formula; symmetry; case; expt.; functional; remark; result
trigonal Al2Ni2CoTi; P3m1, No. 156; -; -; SevenNet-0 (machine-learned potential); -; bulk modulus 175 GPa
TlBiS2; R-3m; neutral Tl vacancy, 28-atom cell, from the pure elements; -; DFT-PBEsol; -; E_f 1.33 eV
rhombohedral CdPb4STe4; R3m, No. 160; (11-20) surface, t_film = 4.4 Å; -; PET-OMat-S (machine-learned potential); -; E_surf 0.11 J/m²
monoclinic GeSi5N8; Pm, No. 6; neutral N vacancy (site 1 of 8), 28-atom supercell; -; PBE+D3(BJ); -; "total spin moment per cell 1 μB; maximum local spin moment 0.535 μB"
chalcopyrite AgGaS2; I-42d; (110) surface, 4.1 Å film; -; DFT-PBE; -; CBM depth below vacuum 3.90 eV
monoclinic Y2LuLaO6; Cm, No. 8; -; -; DFT-PBEsol; -; volume 13.8 Å³/atom
tetragonal LaSbTe; P4/nmm, No. 129; neutral Te interstitial, 24-atom supercell; -; DFT (r2SCAN); -; maximum host-atom displacement Δr_max 0.674 Å
cubic AlZnSc2; Fm-3m, No. 225; (110) surface, t_film = 4.7 Å; -; DFT-PBEsol; -; work function φ 3.62 eV
monoclinic Ga2S3; -; -; band gap 3.4 eV; PBE+D3(BJ); -; "calculated largest E_g near the Fermi energy 1.690 eV; calculated E_gap (HOMO-LUMO) 1.690 eV"
Ag2S; Cmcm; under -1% of biaxial strain in the (001) plane; unstrained Ag2S (P21/c): band gap 1.1 eV (approximate); DFT-PBEsol; -; "calculated largest E_g near the Fermi energy 1.030 eV; calculated E_gap (HOMO-LUMO) 1.030 eV"
monoclinic SnW2TiS8; C2/m, No. 12; -; -; PET-MAD-S 1.6 (machine-learned potential); -; volume 20.5 Å³/atom
monoclinic NbP2; C2/m, No. 12; (100) surface, t_film = 3.9 Å; -; DFT-PBEsol; -; work function φ 4.06 eV
orthorhombic NiCo2Si6; Immm, No. 71; (001) surface, t_film = 11.2 Å; -; DFT (LDA); -; "mean distance to the closest neighbouring atom 2.280 Å; separation of the film's two opposite outermost atomic planes 9.440 Å; shortest interatomic distance d_min 2.240 Å"
rhombohedral TiVCN; R3m, No. 160; (11-20) surface, t_film = 5.9 Å; -; DFT-PBEsol; -; work function φ 3.96 eV
Bi3SbSe3Te3; Pm; sheet, 1 layer; -; PBE+D3(BJ); -; hole effective mass m_h* harmonically averaged over directions 0.466 m_e
trigonal SnTi3S8; P-3m1, No. 164; sheet, thickness 1 layer; -; DFT (LDA); -; work function φ 6.21 eV
hexagonal Al5Ni2; P6_3/mmc, No. 194; neutral C at an interstitial site, 28-atom supercell, Al-rich conditions; -; DFT (LDA); doubtful: it includes the strain energy of another functional's geometry; E_f 1.69 eV
monoclinic NbTaBi2O8; Pm, No. 6; -; -; DFT (LDA); doubtful: it includes the strain energy of another functional's geometry; enthalpy of mixing ΔH_mix from the Pmn21 end members BiTaO4 and BiNbO4 -0.190 meV per atom
orthorhombic Si3CGe2; Imm2, No. 44; (100) surface, t_film = 5.4 Å; -; PET-MAD-S 1.6 (machine-learned potential); -; E_surf 1.23 J/m²
hexagonal WNbB4; P-6m2, No. 187; neutral B vacancy (site 5 of 6), 48-atom supercell; -; DFT-PBE; -; electronic density of states near the Fermi level (within about 0.4 eV) 0.206 states/eV per atom
hexagonal PbTl3; P6_3/mmc, No. 194; (0001) surface, t_film = 5.6 Å; -; rev-vdW-DF2; doubtful; electronic density of states near the Fermi level (within about 0.2 eV) 0.686 states/eV per atom
2H-MoS2; P63/mmc; Sb substituting for Mo, 25% Sb; -; GFN1-xTB (tight binding); doubtful: it relaxed to a cell whose proportions differ from the given one's by over 8%; calculated E_gap (HOMO-LUMO) 0.000 eV
monoclinic AlGaSc2S6; Cm, No. 8; -; -; revPBE; -; m_e* 0.60 m_e
tetragonal La3PTe2; I4/mmm, No. 139; (110) surface, t_film = 12.7 Å; -; PBE+D3; doubtful: it includes the strain energy of another functional's geometry; E_surf 0.62 J/m²
CsCl-type CdGd; -; (110) surface, t_film = 5.3 Å; -; DFT-PBEsol; -; "mean distance to the closest neighbouring atom 3.137 Å; separation of the film's two opposite outermost atomic planes 2.780 Å; shortest interatomic distance d_min 3.137 Å"
orthorhombic TiHfSi4; Amm2, No. 38; (010) surface, t_film = 7.2 Å; -; DFT-PBE; -; "mean distance to the closest neighbouring atom 2.501 Å; separation of the film's two opposite outermost atomic planes 6.040 Å; shortest interatomic distance d_min 2.373 Å"
GaInO3; R-3; -; GaInO3 (P63/mmc): volume 11.42 Å³/atom (diffraction); SevenNet-0 (machine-learned potential); -; volume 11.6 Å³/atom
orthorhombic Ni2Ge; Pnma, No. 62; (001) surface, t_film = 3.6 Å; -; DFT-PBE; doubtful; electronic density of states near the Fermi level (within about 0.2 eV) 0.654 states/eV per atom
rutile SnO2; -; (100) surface, t_film = 4.8 Å; SnO2 (P42/mnm): electron affinity 4.3 eV; DFT-PBEsol; -; CBM depth below vacuum 6.22 eV
gamma-CuTi; P4/nmm, No. 129; (001) surface, t_film = 5.8 Å; -; DFT (LDA); doubtful: it includes the strain energy of another functional's geometry; E_surf 3.33 J/m²
rhombohedral Cd5S3Se2; R3m, No. 160; (11-20) surface, t_film = 4.3 Å; -; DFT-PBE; -; CBM depth below vacuum 3.89 eV
monoclinic In4Se3S; C2/m, No. 12; -; -; PBE+D3(BJ); -; hole effective mass m_h* harmonically averaged over directions 0.159 m_e